Pr3SiN3Se2 (R-3): theory against experiment

Volume: calculated: r²SCAN 20.58 Å³/atom | experiment: 19.86 Å³/atom (diffraction)